Simulation summary

* Rh4BiP3S4 (P1), P1 site ordering, fraction of unlike pairs = 42%: PET-OMAD-S+D3(BJ) (machine-learned potential) cell volume per atom 15.5 Å3/atom
* LaNiO2 (P4/mmm): HSEsol cell volume per atom 12.8 Å3/atom
* C16H11N3 (P-1), P = 1 GPa: HSE06+D3 cell volume per atom 9.1 Å3/atom; vs measured: C16H11N3 (P-1) at ambient pressure: volume 9.89 Å³/atom (293 K, diffraction)
* CdSnAs2 (cadmium tin arsenide) (Ama2), biaxially strained by +1.5% in the (001) plane: PBEsol cell volume per atom 28.4 Å3/atom
* La2Y3LuO9 (P3m1), biaxially strained by +0.8% in the (10-10) plane: r2SCAN cell volume per atom 14.4 Å3/atom
* Ba4Hg2AsP3 (P1), P1 site ordering, fraction of unlike pairs = 44%: PBEsol (remark: doubtful: it relaxed to a cell whose proportions differ from the given one's by over 8%) cell volume per atom 29.8 Å3/atom
* Ba2Ag4InSi3 (P-4m2): r2SCAN cell volume per atom 23.0 Å3/atom
* VNbCN (C2/m), P = 9 GPa: PBEsol cell volume per atom 9.6 Å3/atom
* ZnPo (zinc polonide) (F-43m): PBEsol cell volume per atom 31.0 Å3/atom; vs measured: volume 31.39 Å³/atom (diffraction)
* Li2Ta2SeS3 (P3m1): MACE-MPA-0 (machine-learned potential) cell volume per atom 16.5 Å3/atom
* Ca2Co2N3 (C2/m): PBEsol cell volume per atom 12.2 Å3/atom
* In4GaPSb4 (Imm2): SevenNet-0 (machine-learned potential) cell volume per atom 33.0 Å3/atom
* Hg2Be4Se3Te3 (P3m1): PET-OMat-S (machine-learned potential) cell volume per atom 24.0 Å3/atom
* Ti3GaN2 (P63/mmc), at 10 GPa: PBEsol cell volume per atom 11.0 Å3/atom
* SrFeN2 (Cmce), biaxially strained by +2.25% in the (100) plane: r2SCAN cell volume per atom 14.3 Å3/atom
* Cd4SSe2Te (I-42m): r2SCAN cell volume per atom 29.5 Å3/atom
* tetragonal zircon BVO, biaxially strained by -2.4% in the (001) plane: PBEsol cell volume per atom 13.8 Å3/atom; vs measured: unstrained BiVO4 (I41/amd): volume 14.63 Å³/atom (diffraction)
* PbCd3SeTe3 (Pmm2): PET-OMat-S (machine-learned potential) cell volume per atom 37.5 Å3/atom
* MgCdBe2S4 (P3m1): HSE06 cell volume per atom 18.9 Å3/atom
* InSb (indium antimonide) (P-6m2): HSE06 cell volume per atom 27.0 Å3/atom; vs measured: InSb (F-43m): volume 33.85 Å³/atom (diffraction)
* Hg3S2Se (P63mc), at 2 GPa: Stillinger-Weber (force field) cell volume per atom 25.3 Å3/atom
* Ti5Rh3 (P4/mmm): MACE-MPA-0 (machine-learned potential) cell volume per atom 15.2 Å3/atom
* MnFe (P4/nmm): PBEsol cell volume per atom 10.7 Å3/atom
* Ba2Hg4Si3GeO14 (Pm): PBEsol cell volume per atom 15.1 Å3/atom